DFT results

According to PET-OMAD-S (machine-learned potential), Li2AgGe in R-3m (at 3 GPa) has a volume per atom of 14.1 Å³ per atom. When Li2AgGe (R-3m) at ambient pressure is measured, the volume is 15.20 Å³/atom (150 K, diffraction).

According to PBEsol, ordered Au$_{2}$Sn$_{0.5}$Si$_{0.5}$Sb$_{2}$ in No. 38 has a volume per atom of 23.4 Å³ per atom.

At the MACE-MPA-0 (machine-learned potential) level, Ag$_{3}$Cu$_{3}$Sn$_{2}$ in No. 6 ((001)-plane biaxial strain: +3%) shows a volume per atom of 17.5 Å³ per atom.

According to MACE-MPA-0 (machine-learned potential), L12 MgAg3 in Pm-3m (+0.5% biaxial strain in the (001) plane) has a volume per atom of 18.1 Å³ per atom. In the lab, unstrained MgAg3 (Pm-3m) shows a volume of 17.34 Å³/atom (diffraction).

At the LDA level, ClTl in No. 63 shows a volume per atom of 27.5 Å³ per atom. In the lab, ClTl (Pm-3m) shows a volume of 29.68 Å³/atom (diffraction).

At the PBEsol level, PbSSeSn in No. 160 shows a volume per atom of 25.9 Å³ per atom.

At the PBE level, CdMg$_{2}$O$_{6}$Zn$_{3}$ in No. 156 ((0001)-plane biaxial strain: +3%) shows a volume per atom of 13.4 Å³ per atom.

At the MACE-MPA-0 (machine-learned potential) level, BaLaO$_{6}$Sn$_{2}$ in No. 155 shows a volume per atom of 14.8 Å³ per atom.

At the PBEsol level, Cu$_{5}$IrTi$_{3}$W in No. 38 (pressure: 4 GPa) shows a volume per atom of 13.2 Å³ per atom.

At the PBEsol level, ordered Ga$_{0.6}$Al$_{0.4}$P$_{0.2}$Sb$_{0.8}$ in No. 44 shows a volume per atom of 27.0 Å³ per atom.

At the AM05 level, InIr in No. 221 ((001)-plane biaxial strain: +3%) shows a volume per atom of 16.7 Å³ per atom.

At the MACE-MPA-0 (machine-learned potential) level, ordered SnSe$_{0.75}$S$_{0.25}$ in No. 221 shows a volume per atom of 27.1 Å³ per atom.

According to PBEsol, NiZr in No. 62 has a volume per atom of 16.2 Å³ per atom. When NiZr (Cmcm) is measured, the volume is 16.65 Å³/atom (diffraction).

According to SevenNet-l3i5 (machine-learned potential), In in Fm-3m has a volume per atom of 27.6 Å³ per atom. When In (I4/mmm) is measured, the volume is 26.14 Å³/atom (diffraction).

At the LAK level, alpha-Sn in No. 227 shows a volume per atom of 38.1 Å³ per atom. When Sn (Fd-3m) is measured, the volume is 34.19 Å³/atom (diffraction).

According to PBEsol, ordered Sc$_{0.5}$Al$_{0.5}$N in No. 33 has a volume per atom of 11.9 Å³ per atom.

According to PET-OMat-S (machine-learned potential), BGaP$_{2}$ in No. 160 has a volume per atom of 16.1 Å³ per atom.

At the MACE-MPA-0 (machine-learned potential) level, N$_{5}$Nb$_{3}$Ti$_{2}$ in No. 187 shows a volume per atom of 10.5 Å³ per atom.

At the PBE+D3 level, AsF$_{6}$Rb in No. 148 (-0.8% axial strain in the [0001] direction) (remark: doubtful: this method may have relaxed the cell to another structure than the given one) shows a volume per atom of 16.3 Å³ per atom.

At the SevenNet-l3i5 (machine-learned potential) level, AlGeNd in No. 109 shows a volume per atom of 22.5 Å³ per atom.

According to PBE, AlF$_{3}$ in No. 221 has a volume per atom of 12.2 Å³ per atom. Experiment gives AlF3 (R-3c) a volume of 10.92 Å³/atom (diffraction).

According to rev-vdW-DF2, AlB$_{2}$P$_{3}$ in No. 63 (pressure: 6 GPa) has a volume per atom of 15.0 Å³ per atom.

According to LDA, ordered PbS$_{0.25}$Se$_{0.25}$Te$_{0.5}$ in No. 69 has a volume per atom of 28.9 Å³ per atom.

At the revPBE level, rocksalt AgCl in No. 225 shows a volume per atom of 23.4 Å³ per atom. Experiment gives it a volume of 21.33 Å³/atom (diffraction).